Computed values

DD-r2SCANH with spin-orbit coupling gives CdBaSe2 (space group Pnma, no. 62) a calculated E_g of 2.51 eV. r2SCAN meta-GGA gives CuSe6Br2(100) surface (space group P-1, no. 2) a meta-GGA (r2SCAN) adsorption energy for *H of 0.32 eV, a meta-GGA (r2SCAN) adsorption energy for *S of 0.51 eV and an E_ads(H) − E_ads(S) (r2SCAN) of -0.18 eV. HSE06 hybrid DFT predicts that V5CdK4O15Cl (space group P4, no. 75) has a calculated lowest direct bandgap of 3.57 eV and a calculated E_g (with SOC) of 3.52 eV. r2SCAN meta-GGA predicts that BiIn2Ca(001) surface (space group P4/mmm, no. 123) (remark: on the CaBi side of (001), O next to Ca, H to Bi and Ca) has a r2SCAN activation energy for H2O dissociation from the gas phase of 0.21 eV, a dissociation barrier of adsorbed H2O (r2SCAN) of 0.97 eV and an E_TS for H2O dissociation in r2SCAN of 0.206 eV. HSE06 hybrid DFT predicts that Fe10Sr10O29 (space group Pmmm, no. 47) has a calculated E_g of 0.00 eV. HSE06 hybrid DFT gives Zr2Lu2O7 (space group C2/m, no. 12) a calculated lowest direct bandgap of 5.89 eV. When MoNiBa2O6 (Fm-3m) is measured, the volume is 13.03 Å³/atom (diffraction). r2SCAN+U+rVV10 predicts that double perovskite MoNiBa2O6 has an atomic volume of 13.0 Å3/atom. r2SCAN+rVV10 predicts that Ag2HgSnTe2S2 (space group C2) has an equilibrium crystal shape (ECS) flatness of 1.223, a percentage of total facet area from the dominant form in the equilibrium morphology of 26 % and a Wulff-averaged surface energy of 0.39 J m-2.